r2SCAN+U gives Fe2AuF3 (No. 5) a calculated min. direct gap of 1.92 eV.

As measured, La2S3 (γ, Th3P4-defect structure, I-43d) has an optical gap of 2.8 eV. PBE predicts that alpha-lanthanum sulfide has a calculated min. direct gap of 1.03 eV.

HSE06 predicts that rubidium silanide (RbSiH3) (No. 11) has a calculated min. direct gap of 3.07 eV.

HSE06 gives CsCu3O2 (No. 164) a calculated min. direct gap of 2.97 eV, a crystallographic density Dx of 4.36 g cm⁻³ and an energy relative to competing phases of -27 meV per atom.

PBE+D3 predicts that C4O2N4S2 (No. 12) has a calculated min. direct gap of 2.34 eV.

r²SCAN predicts that Sr2AlSbO6 (No. 123) has a calculated min. direct gap of 2.90 eV.

r²SCAN predicts that LiBC2O4F2 (No. 63) has a calculated min. direct gap of 4.34 eV.

As measured, AgCrSe2 (R3m) has a smallest direct gap of 0.84 eV (film, 100 nm, optical absorption edge). HSE06 gives silver chromium diselenide (AgCrSe2) (No. 186) a calculated min. direct gap of 1.84 eV.